First-principles data

* rock-salt ZrN: DFT (LDA) energy of formation -2.19 eV per atom [measured: formation enthalpy -1.893 eV/atom (298 K, NIST-JANAF thermochemical tables)]
* Nb$_2$Ta$_2$TiHfC$_6$ (No. 156), 2/2 superlattice: DFT (r2SCAN) volume 11.2 Å³ per atom
* CaCl$_2$ (No. 225): DFT-PBEsol lattice constant a 6.629 Å, density 2.530 g/cm³, mean distance to the nearest neighbour 2.870 Å, mean distance from Ca to its 8 nearest neighbours 2.870 Å [measured: CaCl2 (C35, Pnnm): density 2.152 g/cm³]
* Ba$_6$PNBi$_2$ (No. 164), 1/1 superlattice: PBE+D4 mean electron mass 0.20 electron masses
* SnTa$_6$Sb (No. 200), 1/1 superlattice: DFT (LDA) (remark: doubtful) density of states within about 0.4 eV of the Fermi level 0.674 states/eV per atom
* GeSiAs$_2$O (No. 9): DFT-PBEsol calculated band gap 0.70 eV
* ZnMgSi$_2$O$_6$ (No. 10), 2/2 superlattice: revPBE (remark: doubtful: it relaxed to a cell whose proportions differ from the given one's by over 8%) volume 9.8 Å³ per atom
* Hf$_4$CN (No. 119): DFT (LDA) density of states within about 0.4 eV of the Fermi level 0.459 states/eV per atom
* TiSe$_2$, ultrathin sheet, 2L, θ = 180°, Se atop Se: PBE+D3(BJ) lattice constant a 3.443 Å, mean distance to the nearest neighbour 2.565 Å, height between the outermost atoms 9.977 Å, spacing of the two layers' centres 6.725 Å
* Li$_2$NaRbSe$_4$ (No. 164), 2/2 superlattice: PET-OMAD-S+D3(BJ) (machine-learned potential) energy of formation -0.74 eV per atom
* BiSbSe2Te, sheet, two layers, parallel, Se over Se: PBEsol+D3 (remark: doubtful: it includes the strain energy of another functional's geometry) binding energy of the two layers 0.222 J/m²
* BaGa4 (I4/mmm): DFT-PBE density of states within about 0.4 eV of the Fermi level 0.271 states/eV per atom
* PtSeTe, sheet, two layers, turned 180°, Te over Se: PBE+D3(BJ) (remark: doubtful) electron affinity 5.08 eV
* TiZrPb$_2$O$_6$ (No. 99), 2/2 superlattice: PET-OMAD-S+D3(BJ) (machine-learned potential) (remark: doubtful: it relaxed to a cell whose proportions differ from the given one's by over 8%) volume 13.1 Å³ per atom
* Zn$_2$Co$_2$Ru$_2$SiGe (No. 115), 1/1 superlattice: DFT (r2SCAN) (remark: doubtful: it includes the strain energy of another functional's geometry) energy of formation -0.20 eV per atom
* marcasite-type OsP2 (Pnnm): DFT-PBEsol volume 14.6 Å³ per atom [measured: volume 14.45 Å³/atom (120 K, diffraction)]